Computed values

At the HSE12 level, SbPTe (space group P4/nmm, No. 129) shows a computed band gap of 0.00 eV.
According to GGA-PBEsol, SrO2 (strontium peroxide) (space group Pnma, No. 62) (ε_biax = +1.5% in the (010) plane) has a computed band gap of 2.50 eV.
At the GW (G0W0 from r²SCAN) level, InSb3S3Te3 (space group Pm, No. 6) (in the unit cell of BiSb3S3Te3) shows a computed band gap of 0.53 eV.
At the LDA (VWN) level, Mg2ScN (space group R-3m, No. 166) (in the unit cell of Mg2InN) shows a computed band gap of 0.00 eV.
According to HSE, Mo3Pt2Cu3 (space group R32) has a computed band gap of 0.00 eV.
According to GGA-PBEsol, SrTaNO2 (space group Pmc2_1, No. 26) (+2% strain applied along the [010] axis) has a computed band gap of 1.01 eV. In the lab, unstrained SrTaNO2 (tetragonal perovskite, I4/mcm) shows a band gap of 2.1 eV (powder, diffuse reflectance).
At the r²SCAN+D3(BJ) level, SiH3Cl (space group Cmc21) shows a computed band gap of 5.97 eV.
At the HSE level, KNaMnH6 (space group P4/nmm) shows a computed band gap of 3.98 eV.
At the r²SCAN0 level, ordered Ba0.5Ca0.5Cu2O3 (space group P2_1/m, No. 11) shows a computed band gap of 1.48 eV.
At the r²SCAN0 level, Mg3STe2 (space group Imm2, No. 44) shows a computed band gap of 3.85 eV.
According to HSEsol, CoAu2Ga2 (space group P3m1, No. 156) has a computed band gap of 0.00 eV.
At the HSE level, ordered LaSb0.8As0.2 (space group Immm, No. 71) shows a computed band gap of 0.00 eV.
According to PBEsol+DMFT, TiWAl10 (space group P312) (+0.5% biaxial strain in the (0001) plane) has a computed band gap of 0.00 eV.
At the HSE06@PBE level, ordered Cd0.5Zn0.5Te (space group P3m1, No. 156) shows a computed band gap of 1.57 eV.
According to HSE, B20-type manganese monogermanide (ε_biax = +1% in the (111) plane) has a computed band gap of 0.00 eV. Experimentally, unstrained MnGe (P213) has a band gap of 0 eV (a metal, no gap).
At the DFT-LDA level, ZrPtGe4 (space group P2/m, No. 10) shows a computed band gap of 0.00 eV.
At the r²SCAN50 level, Cs2Rb2TeSe (space group P21/m) shows a computed band gap of 4.76 eV.
At the r²SCAN level, SnCd2ZnSe4 (space group P1, No. 1) shows a computed band gap of 1.01 eV.
According to HISS, FePt2Ni (space group P4/mmm, No. 123) (ε_biax = -0.75% in the (001) plane) has a computed band gap of 0.00 eV.
At the HSE06+D3(BJ) level, C10H8Cl2AuI2N2 (space group P-1) (remark: doubtful: a missing or small moment may come from starting with too little spin, or none) shows a computed band gap of 0.00 eV.
According to SCAN+rVV10, Na4NiO4 (space group C2/m, No. 12) has a computed band gap of 0.00 eV.
According to DD-r²SCANH, Pb2Hg3S4Se (space group Imm2, No. 44) has a computed band gap of 1.33 eV.
According to HSE, Mn3Al2B2 (space group Cmmm, No. 65) (spin polarisation off) has a computed band gap of 0.00 eV.
According to GGA-PBEsol, Ba2Au3Pb4As (space group P-4m2, No. 115) (in the unit cell of Ba2Au3Sn4As) has a computed band gap of 0.00 eV.